Computed values

compound	space group	method	bulk modulus [GPa]	observed
V$_2$MgO$_2$F$_8$	#12	r2SCAN+rVV10	26	-
CaIrIn6	P4/mmm	r2SCAN	62	-
Pd$_2$Rh$_3$Ta$_3$	#47	r2SCAN	249	-
VFeZnO$_4$	#12	r2SCAN+U	186	-
Sr2Pt(OH)8	P21/c	r2SCAN	59	-
BaMgPtAg	R3m	r2SCAN	48	-
Rb2Co(H2P2O7)2·2H2O	P-1	r2SCAN+U	24	-
TbCsS$_2$	#194	r2SCAN+rVV10	48	-
FeNi$_2$BiO$_6$	#146	r2SCAN+U	180	-
rhombohedral silver bismuth selenide	-	r2SCAN	61	-
hafnium oxide (HfO$_2$)	#137	r2SCAN	201	HfO2 (PbCl2 type, Pnma): bulk modulus = 340 GPa
CdPd$_5$P	#123	r2SCAN	164	-
Mo$_2$TaTe$_6$	#12	r2SCAN+rVV10	36	-
Mo$_2$Sc	#227	r2SCAN	168	-
LaSc(BO3)2	R-3	r2SCAN	144	-
MgCrN2	P63/mmc	r2SCAN	211	-
Sc$_6$CO$_2$N$_2$	#12	r2SCAN	161	-
Ir$_3$Ru$_3$V$_2$	#187	r2SCAN	325	-
ordered SrMg$_{0.5}$Zn$_{0.5}$Au	#72	r2SCAN	46	-
YbMn2Sb2	P-3m1	r2SCAN+rVV10	51	bulk modulus = 42.17 GPa (single crystal, single-crystal XRD in a diamond anvil cell)
Ag$_3$NiTi$_8$	#123	r2SCAN	127	-
Cu$_2$PdBa	#160	r2SCAN	57	-
GaNbLa	#129	r2SCAN	48	-
TaGaMnO$_6$	#102	r2SCAN+U	236	-